| formula | symmetry | system | method | remark | result | measured |
|---|---|---|---|---|---|---|
| CuAu3 | Pm-3m | (111) surface, 6.9 Å film | DFT-PBE | doubtful: it includes the strain energy of another functional's geometry | surface energy γ 1.01 J/m² | - |
| Ba2F2BrCl | P4mm, tetragonal | - | DFT-PBEsol | - | lattice constant a 4.399 Å; length of lattice vector c 7.287 Å | - |
| WIrO4 (0 0 1) surface | P21/c, monoclinic | 7.8 Å film | DFT-PBE | - | work function Φ 5.34 eV | - |
| CoNiGeSi | Pmc21 | (010) surface, 17.2 Å film | DFT (LDA) | - | surface energy γ 2.54 J/m² | - |
| Pb2ScNbO6 | Amm2 | - | DFT-PBEsol | - | calculated widest band gap in the vicinity of the Fermi level 2.678 eV; calculated gap between the highest occupied and lowest unoccupied levels 2.678 eV | Pb2ScNbO6 (alloy, Pm-3m): band gap 3.2 eV (optical absorption edge) |
| Co (1 1 1) surface | Fm-3m, cubic | 15.9 Å film | DFT-PBEsol | doubtful | density of electronic states g(E) within roughly 0.2 eV on either side of the Fermi level 2.267 states/eV per atom | - |
| ordered ZrSnS2.5Se1.5 | Pm, monoclinic | ultrathin sheet, 1 layer | PET-OMAD-S+D3(BJ) (machine-learned potential) | - | E_form -0.83 eV per atom | - |
| CoAg | P-6m2 | (11-20) surface, 9.2 Å film | DFT (LDA) | - | density of electronic states g(E) within roughly 0.2 eV on either side of the Fermi level 1.234 states/eV per atom; spin polarization P close to the Fermi level -66.18 %; largest on-site spin moment 1.638 μB | - |
| IrPd3 | P21/m | (010) surface, 5.8 Å film | DFT-PBEsol | - | nearest-neighbor distance averaged over all atoms 2.632 Å; film thickness (nucleus to nucleus) 3.926 Å; shortest nearest-neighbor distance 2.551 Å | - |
| K3P | P63/mmc | neutral K vacancy (11-fold site), 24-atom cell, K-rich | PET-OMat-S (machine-learned potential) | - | formation enthalpy 0.47 eV | - |
| HfZrS4 | P2/m | sheet, 3 layers | GLLB-SC | - | direction-averaged hole mass m_h (harmonic mean) 0.319 m_0 | - |
| Hf2NP (11-20) surface | R-3m, rhombohedral | 5.1 Å film | DFT-PBE | - | work function Φ 3.97 eV | - |
| 2H-SnS2 | - | ultrathin sheet, 1 layer | PBE+D3(BJ) | - | calculated E_g^dir 1.825 eV | bulk SnS2 (CdI2 type, P-3m1): smallest direct gap 2.88 eV (single crystal, forbidden direct transitions, optical absorption) |
| WO2 | P21/c, monoclinic | - | DFT-PBE | - | E_form -1.59 eV per atom | formation enthalpy -2.03 eV/atom |
| WTiSe2Te2 | P-6m2, hexagonal | phosphorus atom occupying a selenium lattice site (P_Se), 25% P | DFT (LDA) | - | density of electronic states g(E) within roughly 0.4 eV on either side of the Fermi level 0.664 states/eV per atom | - |
| LaNiZn | P-62m, hexagonal | - | DFT-PBEsol | - | mean atomic volume 18.9 Å3/atom | - |